crystal	space group	observed	functional	remark	result
CsIO3	R3m	a = 6.605 Å	HSE06	-	unit-cell parameter a 6.666 Å; unit-cell edge length c 8.253 Å
γ′-Ni3Al	Pm-3m	a = 3.57 Å (γ')	vdW-DF2	-	unit-cell parameter a 3.644 Å
calcite CaCO3	-	a = 4.995, c = 16.92 Å	PBE	-	unit-cell parameter a 5.043 Å; unit-cell edge length c 17.259 Å
SbAs	R3m	a = 4.066, c = 10.889 Å (single crystal, 295 K, single-crystal X-ray diffraction)	LAK	it relaxed far from the starting structure	unit-cell parameter a 3.965 Å; unit-cell edge length c 15.089 Å
ZrMo2 Laves phase	-	a = 7.581 Å (MgCu2 type)	PBEsol	-	unit-cell parameter a 7.534 Å
Ag2VI3O11	Pbca	-	r2SCAN+D4	-	unit-cell parameter a 7.067 Å; lattice parameter b 34.787 Å; unit-cell edge length c 7.757 Å
CrF3	R-3c	a = 4.98, c = 13.22 Å (trigonal)	vdW-DF3-opt2	-	unit-cell parameter a 4.904 Å; unit-cell edge length c 13.295 Å
GdScS3	Pnma	a = 7.036, b = 9.457, c = 6.383 Å (diffraction, on the paper's own axes)	r2SCAN	-	unit-cell parameter a 7.066 Å; lattice parameter b 9.537 Å; unit-cell edge length c 6.427 Å
BaMn2Sb2	I4/mmm	a = 4.397, c = 14.33 Å (tetragonal ThCr2Si2-type, single crystal, 300 K, single-crystal XRD)	BEEF-vdW	-	unit-cell parameter a 4.437 Å; unit-cell edge length c 14.396 Å
dolomite CaMg(CO3)2	R-3	a = 4.808, c = 16.01 Å (dolomite, 299 K, X-ray diffraction)	r2SCAN+D3	-	unit-cell parameter a 4.799 Å; unit-cell edge length c 15.837 Å
YCu2	Imma	a = 4.308, b = 6.891, c = 7.303 Å (diffraction, on the paper's own axes)	r2SCAN+rVV10	-	unit-cell parameter a 4.252 Å; lattice parameter b 6.804 Å; unit-cell edge length c 7.217 Å
Zn2PN3	Cmc21	a = 9.418, b = 5.44, c = 4.948 Å (powder X-ray diffraction, on the paper's own axes)	r2SCAN	-	unit-cell parameter a 9.332 Å; lattice parameter b 5.450 Å; unit-cell edge length c 4.933 Å
Mo2BC	Cmcm	-	r2SCAN0	-	unit-cell parameter a 3.072 Å; lattice parameter b 17.286 Å; unit-cell edge length c 3.041 Å
Bi2CdS4	C2/m	a = 13.12, b = 3.986, c = 14.623 Å (single crystal, 296.2 K, single-crystal X-ray diffraction, on the paper's own axes)	OFR2	-	unit-cell parameter a 13.035 Å; lattice parameter b 3.967 Å; unit-cell edge length c 14.606 Å; β 116.10 degrees
dreyerite (BiVO4)	-	a = 7.307, c = 6.466 Å	SCAN	-	unit-cell parameter a 7.297 Å; unit-cell edge length c 6.434 Å
CsLiSO4	Pnma	a = 8.82, b = 5.456, c = 9.456 Å (diffraction, on the paper's own axes)	r2SCAN+rVV10	-	unit-cell parameter a 8.480 Å; lattice parameter b 5.422 Å; unit-cell edge length c 9.529 Å